Computed values

compound & space group & system & theory & remark & result & experiment \\
\hline
orthorhombic NiGe & Pnma & (100) surface, 10.6 Å film & RPBE & - & work function φ 4.29 eV & - \\
normal spinel magnesium orthostannate & - & point defect In_Sn, substitution level 1/4 & DFT (PBEsol) & - & unit-cell parameter a 8.606 Å; mean dopant-site bond length (CN = 4) 2.050 Å; atomic volume change ΔΩ/Ω0 0.898 % & - \\
CuAl3 & C2/m & - & DFT (PBE) & - & density of states within about 0.4 eV of the Fermi energy 0.343 states/eV per atom & - \\
dhcp aluminium & P6_3/mmc & - & DFT (PBE) & doubtful & density of states within about 0.4 eV of the Fermi energy 0.452 states/eV per atom & - \\
B3P2Sb & P3m1 & (11-20) surface, 6.8 Å film & DFT-LDA & - & VBM depth below vacuum 5.10 eV & - \\
ordered Zr0.75Ti0.25O2 & I-42m & - & DFT-LDA & - & volume per atom 10.7 Å³ per atom & - \\
Mg2Zn2S3Te & Amm2 & Ga substituting for Zn, 1 in 8 & TPSS & doubtful: it includes the strain energy of another functional's geometry & ΔE_sub 1.18 eV & - \\
CuSO4 & Cmcm & - & MACE-MPA-0 (machine-learned potential) & - & volume per atom 11.9 Å³ per atom & CuSO4 (Pnma): volume = 11.27 Å³/atom (100 K, diffraction) \\
Ni12PtPd2 & C2/m & - & EAM (force field) & - & vt (polycrystal) 2.513 km s⁻¹; Debye temperature derived from elastic moduli 368.8 K & - \\
MoSTe & Cm & sheet, 1 layer & PBE0@PBE & - & VBM depth below vacuum 5.61 eV & - \\
Cd3HgZnTe5 & P1 & - & optB88-vdW & doubtful: it includes the strain energy of another functional's geometry & E_mix (ref. Cd4ZnTe5 and Hg4ZnTe5, both Cm) 2.157 meV atom⁻¹ & - \\
CoNi3Si8 & Pm-3m & neutral Si vacancy, 24-atom cell, from the pure elements & DFT-LDA & doubtful: it includes the strain energy of another functional's geometry & formation energy E_f 1.95 eV & - \\